First-principles data

We ran r2SCAN+rVV10 on K2GaCoO4 (Pm) (on the lattice of K2AuCoO4) and found that its highest spin moment of any atom is 1.740 Bohr magnetons. We ran LDA+U on rhombohedral bismuth ferrite ((0001) plane strained biaxially by -2%) and found that its highest spin moment of any atom is 4.087 Bohr magnetons. Experimentally, BiFeO3 (R3c) has an ordered moment of 3.9 μB (for Fe, give or take 0.2, including the spin that spreads onto neighbouring oxygen, at 5 K, by inelastic neutron scattering, on a single crystal). We ran r2SCAN+rVV10 on wolframite-type NiMoO4 (P2/c) (-3% biaxial strain in the (001) plane) (remark: not the ground state) and found that its highest spin moment of any atom is 1.609 Bohr magnetons, its energy difference ΔE with respect to the unstrained lattice is 18.04 meV atom⁻¹ and its average in-plane stress (tensile positive) is -9.604 GPa. Measurements on unstrained NiMoO4 (C2/m) find an ordered moment of 1.62 μB (for Ni, 1.5 K, neutron powder diffraction). When CsNaCrCl6 (cesium sodium chromium chloride) (P312) (lattice fixed to that of CsNaMoCl6) is calculated with hybrid DFT (HSE06), the highest spin moment of any atom is 2.782 Bohr magnetons. When Sr2CrNbO6 (C2/m) (+3% uniaxial strain along [010]) is calculated with DFT (r2SCAN) (remark: not the ground state), the highest spin moment of any atom is 2.483 Bohr magnetons, the energy difference ΔE with respect to the unstrained lattice is 8.753 meV atom⁻¹ and the uniaxial normal stress (compression negative) is 7.605 GPa. When CuSe2O5 (C2/c) is calculated with HISS (remark: not the ground state), the highest spin moment of any atom is 0.788 Bohr magnetons. As measured, it has an ordered moment of 0.52 μB (monoclinic, single crystal, for Cu, 6 K, single-crystal neutron diffraction). We ran TPSS on nickel orthosilicate spinel ((111)-plane biaxial strain: +3%, cell clamped out of plane) and found that its highest spin moment of any atom is 1.617 Bohr magnetons. In experiments on Ni2SiO4 (Pnma), the ordered moment is 2.08 μB (for Ni, the larger of two sites' moments, at 2 K, by neutron diffraction, on a powder). We ran hybrid DFT (HSE06) on manganese hexafluorozirconate (Fm-3m) (lattice fixed to that of MnTiF6) and found that its highest spin moment of any atom is 4.374 Bohr magnetons. When Sr2MnSnO6 (I4/m) (+2.4% biaxial strain in the (001) plane, other dimensions held) is calculated with AK13, the highest spin moment of any atom is 2.959 Bohr magnetons. We ran LAK on CaVO2 (calcium vanadium oxide) (R-3m) (remark: not the ground state) and found that its highest spin moment of any atom is 2.592 Bohr magnetons. When V4SiSe8 (F-43m) is calculated with hybrid DFT (HSE06), the highest spin moment of any atom is 1.327 Bohr magnetons. We ran WC on chromium dioxide (Fm-3m) (lattice fixed to that of WO2) and found that its highest spin moment of any atom is 2.194 Bohr magnetons. When vanadium ditelluride (P-3m1) is calculated with HISS, the highest spin moment of any atom is 2.043 Bohr magnetons. We ran vdW-DF-C09 on BaCoSO (P21/m) and found that its highest spin moment of any atom is 2.022 Bohr magnetons. Experimentally, BaCoSO (orthorhombic, BaZnSO type, Cmcm) has an ordered moment of 3.017 μB (single crystal, for Co, 100 K, neutron Laue diffraction refinement). We ran DFT-PBEsol on KTbS2 (R-3m) and found that its highest spin moment of any atom is 5.865 Bohr magnetons. We ran PBEsol+SOC on AgCuF6 (silver copper fluoride) (R-3) (remark: doubtful: the run may have ended in a false, metastable or unconverged electronic or spin state) and found that its highest spin moment of any atom is 0.001 Bohr magnetons. We ran BEEF-vdW on CaFe2I6 (C2/m) (on the lattice of PbFe2I6) and found that its highest spin moment of any atom is 3.416 Bohr magnetons. We ran DD-RSH-CAM on gadolinium pyrosilicate (C2/m) and found that its highest spin moment of any atom is 6.981 Bohr magnetons. When MnWF6 (manganese tungsten fluoride) (R-3) is calculated with DFT (r2SCAN), the highest spin moment of any atom is 4.414 Bohr magnetons. When copper metasilicate (Pmma) is calculated with DFT (LDA) (remark: not the ground state), the highest spin moment of any atom is 0.645 Bohr magnetons. When magnetite (iron(II,III) oxide) (Fd-3m) (at p = 10 GPa) is calculated with DFT (r2SCAN) (remark: doubtful: the run may have ended in a false, metastable or unconverged electronic or spin state), the highest spin moment of any atom is 3.944 Bohr magnetons. In experiments on Fe3O4 (Fd-3m) at ambient pressure, the ordered moment is 3.82 μB (for Fe, A site, polarized neutron diffraction). When nickel phosphorus triselenide (C2/m) ((001) plane strained biaxially by +3.6%) is calculated with DFT (r2SCAN) (remark: not the ground state), the highest spin moment of any atom is 1.391 Bohr magnetons. When NiZrF6 (nickel zirconium fluoride) (R-3) is calculated with DFT (r2SCAN), the highest spin moment of any atom is 1.783 Bohr magnetons. We ran r2SCANh on ferrous pyrophosphate (C2/m) and found that its highest spin moment of any atom is 3.723 Bohr magnetons.